At the PBE+D3(BJ) level, the (11-20) surface of trigonal MgCdTe2 [P3m1] (d_slab = 9.1 Å) shows an EA of 3.53 eV.
According to PBEsol, the (10-10) surface of NiAs-type MgTe [P63/mmc] (14.5 Å film) has an EA of 4.39 eV.
At the r2SCAN level, the (11-20) surface of trigonal PbCdSnTe3 [P3m1] (d_slab = 6.6 Å) (remark: doubtful: the cell's symmetry or starting geometry may have kept it from a lower structure) shows an EA of 4.26 eV.
According to PBEsol, the (111) surface of cubic SnF2 [Fm-3m] (d_slab = 13.4 Å) (remark: doubtful) has an EA of 2.12 eV.
At the PBE level, the (11-20) surface of In5P3AsSb [R3m] (8.7 Å film) shows an EA of 4.03 eV.
At the PBEsol level, the (010) surface of orthorhombic Na2LiN3O6 [Imm2] (d_slab = 15.4 Å) shows an EA of 2.89 eV.
According to PBE+D3(BJ), the (010) surface of monoclinic Al2InGa2P3As2 [Cm] (d_slab = 8.0 Å) has an EA of 3.92 eV.
According to PW91, the (010) surface of orthorhombic Al3PAs2 [Imm2] (d_slab = 6.0 Å) has an EA of 5.09 eV.
At the PBE level, the (001) surface of YNbO4 [P2/c] (7.9 Å film) shows an EA of 3.74 eV.
According to PBE0@PBE, an isolated sheet of monoclinic Zr2SSe3 [Cm] (1-layer) has an EA of 4.43 eV.
According to LDA, an isolated sheet of gray As [R-3m] (2 layers thick) has an EA of 4.15 eV.
According to PBE, the (010) surface of orthorhombic InAlN2 [Pmc2_1] (d_slab = 5.8 Å) has an EA of 4.02 eV.
At the RPBE+D3 level, a thin film exposing the (010) face of Hg2ZnTe3 (parent-cubic {110} orientation, with a thickness of about 13 Å) shows an EA of 3.92 eV.
According to PBE, the (100) surface of tetragonal SrTiO3 [I4/mcm] (d_slab = 5.5 Å) has an EA of 2.31 eV. When SrTiO3 (perovskite, Pm-3m) is measured, the electron affinity is 4.1 eV.
At the r2SCAN level, the (10-10) surface of wurtzite InP [P6_3mc] (d_slab = 3.6 Å) shows an EA of 3.34 eV. In the lab, InP (F-43m) shows an electron affinity of 4.35 eV.
According to LDA, an isolated sheet of rhombohedral CrFeBr6 [R3] (2 layers thick) (remark: not the ground state) has an EA of 6.27 eV.
According to PBEsol, the (100) surface of ferroelectric orthorhombic ZrO2 (d_slab = 10.5 Å) has an EA of 3.80 eV. As measured, ZrO2 (phase not stated) has an electron affinity of 2.5 eV.
According to rSCAN, the (100) surface of BaHCl [P4/nmm] (8.8 Å film) has an EA of 1.11 eV.
At the r2SCAN level, the (111) surface of antifluorite Na2S (d_slab = 7.5 Å) shows an EA of 1.23 eV.
At the LDA level, the (0001) surface of beta-Si3N4 (d_slab = 5.8 Å) shows an EA of 4.19 eV. Experiment gives Si3N4 (amorphous) an electron affinity of 2.1 eV.
At the RPBE level, the (11-20) surface of rhombohedral In2PSb [R3m] (d_slab = 8.9 Å) shows an EA of 3.84 eV.
According to PBE, the (001) surface of rock-salt SnSe (d_slab = 8.9 Å) has an EA of 3.99 eV. Measurements on SnSe (orthorhombic (GeS-type, Pnma)) find an electron affinity of 4.03 eV ((100) face, photoemission plus optical absorption).
At the PBE+D4 level, the (10-10) surface of trigonal Na2LiF3 [P-3m1] (d_slab = 11.0 Å) shows an EA of 1.57 eV.
According to PBEsol, the (11-20) surface of rhombohedral KScO2 [R-3m] (d_slab = 4.8 Å) has an EA of 1.39 eV.
According to PBE, the (11-20) surface of trigonal Ge3SSeTe [P3m1] (d_slab = 9.9 Å) has an EA of 4.04 eV.
At the PBEsol level, the (010) surface of monoclinic Al2AsN [Cm] (d_slab = 8.9 Å) shows an EA of 3.94 eV.
At the PBEsol level, the (11-20) surface of trigonal Pb3S2Se [P-3m1] (d_slab = 8.4 Å) shows an EA of 3.47 eV.
According to RPBE, the (11-20) surface of InY2AlN4 [P3m1] (7.2 Å film) has an EA of 1.98 eV.
According to PBEsol, a thin film exposing the (110) face of ScInN2 (approximately 9 Å thick, {100} in cubic notation, with aluminum replacing the outermost scandium) has an EA of 4.18 eV.
At the PBEsol level, the (110) surface of chalcopyrite CdSnAs2 (d_slab = 8.6 Å) shows an EA of 4.35 eV. Measurements on CdSnAs2 (I-42d) find an electron affinity of 4.9 eV.
At the LDA level, an isolated sheet of monoclinic Sb3GaSe4Te2 [Cm] (2 layers thick) (remark: doubtful) shows an EA of 4.53 eV.
At the PBE0@PBE level, an isolated sheet of rhombohedral WSeTe [R3m] (1-layer) (remark: doubtful) shows an EA of 3.27 eV.